Calculated properties

| Compound | Space group | Functional | Remark | Result | lab value |
|---|---|---|---|---|---|
| rhombohedral CrBr₃ | - | r²SCAN+rVV10 | - | spin moment per Cr atom 2.85 μ_B | ordered moment = 2.83 μB (rhombohedral BiI3 type, for Cr, polarized neutron diffraction) |
| β-MgMoO4 | C2/m | B3LYP | - | calculated smallest direct band-gap energy Eg,dir 5.62 eV | optical gap = 4.97 eV (the energy at which the edge's Urbach tails converge, from 100 to 500 K, by optical absorption, on a single crystal) |
| potassium lead chloride (KPb₂Cl₅) | P2₁/c | HSEsol | it relaxed far from the starting structure | unit-cell parameter a 8.771 Å; cell length b 7.875 Å; cell length c 12.449 Å; beta 89.98 ° | - |
| potassium niobium oxide (KNbO₃) | Pm-3m | BLYP | - | bulk modulus B 166 GPa | KNbO3 (Amm2): bulk modulus = 142 GPa (high-pressure X-ray diffraction) |
| iron vanadium oxide (FeV₂O₄) | Fd-3m | PBEsol | - | bulk modulus B 192 GPa | - |
| cesium terbium cadmium selenide (CsTbCdSe₃) | Cmcm | PBE0 | 4f levels left out | calculated band-gap energy 3.72 eV | band gap = 2.67 eV (single crystal, (010) face) |
| delta-AlO(OH) | Pmn2₁ | HSE06 | - | calculated band-gap energy 7.88 eV | - |
| NaFeO2 | Pna21 | revPBE+D3 | - | unit-cell parameter a 5.667 Å; cell length b 7.083 Å; cell length c 5.419 Å | a = 5.672, b = 7.136, c = 5.377 Å (diffraction, on the paper's own axes) |
| β-Ag2Te | P21/c | r²SCANh | - | ΔHf -0.14 eV atom⁻¹ | formation enthalpy = -36 kJ/mol, or -0.124 eV/atom (298.15 K) |
| gamma′-Fe4N | Pm-3m | r²SCAN-L | - | spin moment per Fe atom 3.04 μ_B | ordered moment = 2 μB (perovskite type, for Fe, Fe(f) site) |
| iron bromide (FeBr₂) | P-3m1 | PBEsol | - | calculated band-gap energy 0.00 eV | - |
| chalcopyrite CuGaTe₂ | - | r²SCANh | - | elastic stiffness constant C33 80.1 GPa; elastic stiffness constant C44 38.5 GPa; elastic stiffness constant C66 38.3 GPa | - |
| AgInTe2 | I-42d | optB86b-vdW | - | volume per atom 34.0 A^3/atom | volume = 33.02 Å³/atom (diffraction) |
| A15 Nb₃Ir | - | vdW-DF-cx | - | unit-cell parameter a 5.119 Å | a = 5.139 Å (A15) |
| Cd1 Ge2 O1 S6 Sr2 | P-42₁m | PBE | - | ΔHf -1.23 eV atom⁻¹ | - |
| Bi1 O12 P3 Pb3 | Cc | r²SCAN+D3 | - | unit-cell parameter a 10.368 Å; cell length b 14.639 Å; cell length c 8.966 Å; beta 125.25 ° | - |
| frankdicksonite (BaF₂) | - | PET-OMat (a learned potential that was trained on PBE), at its own relaxed structure and not DFT's | - | volume per atom 20.6 A^3/atom | volume = 19.86 Å³/atom (diffraction) |
| β-SrCN₂ | R-3m | HSE06 | - | volume per atom 17.2 A^3/atom | volume = 17.12 Å³/atom (293 K, diffraction) |
| clinopyroxene LiCrGe₂O₆ | P2₁/c | HSEsol | - | calculated band-gap energy 4.57 eV | - |
| rhombohedral LaAlO₃ | - | r²SCAN+D4 | - | ΔHf -3.68 eV atom⁻¹ | formation enthalpy = -1801.6 kJ/mol (perovskite, 298 K) |
| Ca2MgSi2O7 | P-421m | revPBE+D3 | - | unit-cell parameter a 7.836 Å; cell length c 5.002 Å | a = 7.86, c = 5.024 Å (diffraction) |
| manganese vanadium oxide (MnV₂O₄) | Fd-3m | BEEF-vdW | - | bulk modulus B 160 GPa | - |
| langasite-type Ca₃Ga₃TaSi₂O₁₄ | - | AM05 | - | elastic stiffness constant C33 215 GPa; elastic stiffness constant C44 15.3 GPa; elastic stiffness constant C66 36.9 GPa | C33 = 225.1 GPa (impedance and pulse-echo), C44 = 39.02 GPa (4.2 K, ultrasonic pulse-echo), C66 = 38.3 GPa (4.2 K, ultrasonic pulse-echo) |
| K3Cr2P3S12 | P21/c | PBE | it relaxed far from the starting structure | spin moment per Cr atom 2.61 μ_B | - |